Within r2SCAN, Ni7Si16 (Fm-3m) (ISPIN = 1) is found to have a V/N of 13.3 Å³ per atom. Within r2SCAN, AgPd3S4 (Cmmm) is found to have a V/N of 19.8 Å³ per atom. Within r2SCAN, WRu7 (P-6m2) is found to have a V/N of 13.8 Å³ per atom. Cu8NiIn7Te16 (P-4) was studied in r2SCAN, where its V/N equals 29.5 Å³ per atom. Mg15BeSi16As32 (P-4) was studied in r²SCANh, where its V/N equals 23.0 Å³ per atom. Within r2SCAN, ScIn7Ge7O24(CO4) (P1) is found to have a V/N of 12.4 Å³ per atom. CuFeS2 (Pna2_1) was studied in r2SCAN, where its V/N equals 18.0 Å³ per atom. Experimentally, CuFeS2 (I-42d) has a volume of 18.22 Å³/atom (diffraction). VSbO4 (C2/c) was studied in r2SCAN, where its V/N equals 13.2 Å³ per atom. Bi7CuNi3AsO24 (Cmme) was studied in r²SCAN+U, where its V/N equals 12.2 Å³ per atom. Within r2SCAN, Hf4NbC4N (I4/m) is found to have a V/N of 12.1 Å³ per atom. Within HSEsol, MgCdPtO4 (P1) is found to have a V/N of 11.8 Å³ per atom. Cu5GaGe5BO18 (P1) was studied in r²SCAN+U, where its V/N equals 16.2 Å³ per atom. Within r²SCAN+U+rVV10, Bi3FeO7 (P2_1) is found to have a V/N of 13.7 Å³ per atom. Within r2SCAN, Gd8AuGa7O24 (P-1) is found to have a V/N of 11.6 Å³ per atom. Within r2SCAN, Sr15LaTa7TcO24N8 (P1) is found to have a V/N of 14.7 Å³ per atom. RbTi3TaSi6As2 (Amm2) was studied in r2SCAN, where its V/N equals 17.3 Å³ per atom.